KMnS2 (C2/c) by SevenNet-0 (machine-learned potential) => shear modulus (Hill average) 3.12 GPa, Young's modulus (Hill average) 8.37 GPa, Poisson's ratio (Hill average) 0.343, longitudinal speed of sound in a polycrystal 2.226 km/s, transverse speed of sound in a polycrystal 1.089 km/s, elastic Debye temperature 124.6 K
AuCuSn2 (Pnnm) by PET-MAD-S 1.6 (machine-learned potential) => shear modulus (Hill average) 23.55 GPa, Young's modulus (Hill average) 64.47 GPa
ordered HgTe0.75Se0.25 (P-43m) by PET-OMat-S+D3(BJ) (machine-learned potential) => shear modulus (Hill average) 12.91 GPa, Young's modulus (Hill average) 34.92 GPa, highest zone-centre vibration of the computed cell 148.1 cm⁻¹, energy of mixing from HgSe and HgTe in the F-43m structure 4.546 meV/atom, Poisson's ratio (Hill average) 0.352, longitudinal speed of sound in a polycrystal 2.700 km/s
IrCoCdSi (P4mm) by PET-OMat-S (machine-learned potential) => shear modulus (Hill average) 73.15 GPa, Young's modulus (Hill average) 191.2 GPa, elastic constant C11 324.6 GPa, elastic constant C12 99.04 GPa, elastic constant C13 107.6 GPa, elastic constant C33 223.7 GPa
Ti2GeO6 (C222) by rigid-ion Morse (force field) => shear modulus (Hill average) 18.57 GPa, Young's modulus (Hill average) 52.40 GPa, highest zone-centre vibration of the computed cell 1006 cm⁻¹, Poisson's ratio (Hill average) 0.411, longitudinal speed of sound in a polycrystal 6.813 km/s, transverse speed of sound in a polycrystal 2.652 km/s
zinc-blende gallium antimonide (F-43m) by PET-OMAD-S (machine-learned potential) => shear modulus (Hill average) 26.31 GPa, Young's modulus (Hill average) 66.75 GPa, elastic constant C11 71.02 GPa, elastic constant C12 36.55 GPa, elastic constant C44 34.94 GPa, Poisson's ratio (Hill average) 0.268 [experiment: shear modulus 34.2 GPa (isotropic average of measured elastic constants), Young's modulus 85 GPa (polycrystal, 298 K), C11 88.34 GPa (cubic), C12 40.33 GPa (single crystal, 293 K, ultrasonic), C44 44.4 GPa, Poisson's ratio 0.3 (sphalerite)]
Mg8SiGe3 (Pm-3m) by DFT-LDA => shear modulus (Hill average) 48.31 GPa, Young's modulus (Hill average) 113.8 GPa, highest zone-centre vibration of the computed cell 346.6 cm⁻¹, energy of mixing from Mg2Si and Mg2Ge in the Fm-3m structure -0.045 meV/atom, Poisson's ratio (Hill average) 0.177, longitudinal speed of sound in a polycrystal 6.521 km/s
BaHfCCl (R3m) by PET-OMat-S (machine-learned potential) => shear modulus (Hill average) 39.50 GPa, Young's modulus (Hill average) 99.08 GPa, elastic constant C11 154.5 GPa, elastic constant C12 47.28 GPa, elastic constant C13 26.80 GPa, elastic constant C33 108.1 GPa